Simulation summary

Sc$_5$Hf$_3$ (space group P-6m2, No. 187), (0001)-oriented surface | r2SCAN meta-GGA (remark: on the ScHf3 side of (0001), C next to Hf and Sc, H to Hf) | DFT-r2SCAN reaction barrier for CH$_4$ dissociation starting from the free molecule and clean surface 0.33 eV | transition-state (TS) energy for CH$_4$ splitting at the r2SCAN level 0.33 eV | CH$_4$ dissociated-state energy with the fragments next to each other (r2SCAN meta-GGA) -1.53 eV
umangite (Cu$_3$Se$_2$), (2 0 1)-oriented surface | r2SCAN meta-GGA | E$_{surf}$ 0.46 J m⁻²
Mn$_2$Ni$_3$Sn$_2$ (space group P-4m2, No. 115) | r2SCAN meta-GGA | mean atomic volume 15.1 Å3/atom
LaAlF$_6$ (space group R-3, No. 148) | HSE06 hybrid DFT | calculated min. direct gap 8.98 eV
C15 ZrZn$_2$ | the RPA on formation and cohesion (on r²SCAN's orbitals) | E$_{coh}$ (RPA) 3.00 eV/atom
GeTeO$_5$ (space group P2$_1$/c, No. 14) | r²SCAN+rVV10 | electron density-of-states effective mass 0.28 m_e | hole DOS mass 9.03 m_e | smallest vertical gap to the next band up among states near the conduction band edge 1.49 eV | minimum directional electron effective mass 0.27 m_e | m*$_e$ along the heaviest axis 0.32 m_e | splitting between the spin-up and spin-down conduction band minima 0.00 eV
Al$_2$O$_3$ (space group C2/c, No. 15) | DFT (PBEsol) | ρ$_{calc}$ 3.62 g/cm3 | energy relative to the most stable decomposition products 44 meV/atom [experiment: Al2O3 (phase not stated): density 3.96 g/cm³]
Sc$_2$O$_3$ (space group Pbcn, No. 60) | r2SCAN meta-GGA | bulk elastic modulus 193 GPa [experiment: Sc2O3 (Ia-3): bulk modulus 189 GPa (powder, equation of state)]
Ge$_3$N$_4$ (space group R3c, No. 161) | HSE06 hybrid DFT | calculated min. direct gap 3.57 eV
TaW3N6 (space group P63/mcm), (11-22) surface | r2SCAN meta-GGA | E$_{surf}$ 2.41 J m⁻²
CuInHfS$_3$ (space group Cmcm, No. 63) | HSE06 hybrid DFT | calculated min. direct gap 1.51 eV | calculated fundamental gap including spin–orbit effects 1.47 eV
Ac$_2$ZnO$_4$ (space group P4$_2$/ncm, No. 138) | HSE06 hybrid DFT | calculated band gap E$_g$ 3.10 eV